Q: What does DFT (r2SCAN) give for rhombohedral Zr2Hf14C9 in R-3m?
A: The magnetic moment is 0.00 μ_B/atom.

Task: estimate the hybrid DFT (HSE06) result for hexagonal Mo3W3Cs2Se6 in P-6 (temperature: 300).
Answer: κL along c at 300 K (HSE06, phonon BTE) 6.19 W/(m K)

Task: estimate the isotropic Eliashberg theory in r2SCAN result for trigonal Al7Zr11 in P-31m (spin-orbit: if heavy).
Answer: r2SCAN-based isotropic Migdal–Eliashberg critical temperature corrected for spin-orbit interaction where applicable 3.1 K

Q: What does r2SCAN+rVV10 give for cubic Ga4SbAs3 in P-43m?
A: The modulus of rigidity is 43 GPa and the elastic modulus is 107 GPa.

Task: estimate the DD-RSH-CAM with spin-orbit coupling result for B6As in R-3m.
Answer: offset of the lowest direct gap above the band gap calculated with DD-RSH-CAM 0.17 eV

Q: What does r2SCAN+rVV10 give for GaAlN2 in I-42d?
A: The magnetic moment is 0.00 μ_B/atom.

Q: What does DFT (r2SCAN) give for hexagonal Mn2W in P63/mmc?
A: The formation energy per atom is 0.10 eV/atom.

Q: What does DFT (r2SCAN) give for cubic TcTa in Pm-3m?
A: The modulus of rigidity is 142 GPa and the elastic modulus is 364 GPa.

Q: What does r2SCAN+rVV10 give for cubic SnOsTaLi in F-43m?
A: The calculated Eg (direct) is 1.78 eV.

Q: What does strained cells' levels (r2SCAN, without spin-orbit coupling) give for orthorhombic Ta2BaSe4 in Pbcm (temperature: 600, bands: hse06, carriers: holes, doping: 19)?
A: The valence-band deformation potential is 2.4 eV.

Task: estimate the r2SCAN+rVV10, without spin-orbit coupling, over all directions result for tetragonal GaN in P4/nmm.
Answer: average electron effective mass 0.34 m_0
Experimentally, GaN (wurtzite, P63mc) has an electron mass of 0.2 m_e.

Q: What does DFT (r2SCAN) give for Pd6PH3 in P4mm (spin-orbit: if heavy)?
A: The Allen-Dynes logarithmic average frequency ωln (r2SCAN, any SOC correction included) is 24.6 meV, the London magnetic penetration depth of the defect-free crystal (r2SCAN plus any SOC correction) is 58 nm, the intrinsic coherence length ξ0 (r²SCAN, SOC-corrected where applicable) is 87 nm, the r2SCAN Fermi-surface spread of the superconducting gap Δk, including any spin-orbit correction is 117 % and the λ⟨ω²⟩ (r2SCAN, with any SOC correction) is 1008 meV².

Task: estimate the DFT (r2SCAN) result for cubic Ga2Ni in Fm-3m (spin-orbit: if heavy).
Answer: Allen-Dynes logarithmic average frequency ωln (r2SCAN, any SOC correction included) 15.1 meV, London magnetic penetration depth of the defect-free crystal (r2SCAN plus any SOC correction) 28 nm, intrinsic coherence length ξ0 (r²SCAN, SOC-corrected where applicable) 2467 nm and λ⟨ω²⟩ (r2SCAN, with any SOC correction) 137 meV²

Q: What does r2SCAN+rVV10 give for the (20-1) surface of InGa2Al2Sb5 in C2?
A: The surface energy σ is 0.68 J m-2.

Q: What does DFT (r2SCAN) give for trigonal Ti5Al4CaN10(01-13) surface in P3m1?
A: The surface energy σ is 1.91 J m-2.

Q: What does an independent-particle absorption spectrum (r2SCAN, shifted to HSE06's gap) give for scheelite-type ReNaO4 (gap: HSE06, wavelength: 470, thickness: 500)?
A: The calculated optical absorption edge minus bandgap is 0.27 eV, the n at 470 nm is 2.00 and the birefringence Δn at 470 nm is 0.006.